First-principles data

PBE0 run on sphene (CaTiSiO5) (C2/c, monoclinic) finished: bulk elastic modulus = 136 GPa [measured: bulk modulus = 131.4 GPa (titanite A2/a, isothermal, high-pressure A2/a phase, fit to data above 3.6 GPa, K' fixed at 4, high-pressure X-ray diffraction)]
BEEF-vdW run on Rb3Ta2AsS11 (Cc) finished: unit-cell edge length a = 14.869 Å, unit-cell parameter b = 13.375 Å, lattice constant c = 9.916 Å, lattice parameter β = 98.05 °
DFT (r2SCAN) run on spinel Sn3N4 (Fd-3m, cubic) finished: isotropic shear modulus = 107 GPa, isotropic Young's modulus = 270 GPa, ν (polycrystalline) = 0.260, elastic modulus C11 = 282 GPa, elastic modulus C12 = 140 GPa, elastic modulus C13 = 140 GPa [measured: shear modulus = 64 GPa (γ, spinel, nanoindentation)]
revTPSS run on smithsonite (ZnCO3) (R-3c, rhombohedral) finished: bulk elastic modulus = 127 GPa [measured: bulk modulus = 124 GPa (compression equation of state)]
r2SCAN+rVV10 run on SiS2-type BeCl2 finished: unit-cell edge length a = 5.155 Å, unit-cell parameter b = 9.693 Å, lattice constant c = 5.204 Å [measured: a = 5.285, b = 9.807, c = 5.227 Å (diffraction, on the paper's own axes)]
hybrid DFT (HSE06) run on orthorhombic RbY(TeO3)2 (Pnma, orthorhombic) finished: theoretical bandgap energy = 4.47 eV
r2SCAN0 run on tetragonal BaWO4 finished: ε_s = 8.3 [measured: static permittivity = 8.4 (powder, microwave permittivity measurement)]
HSE06+D3 run on cubic LiCu3TiS4 (P-43m, cubic) finished: volume per atom = 17.4 Å³ per atom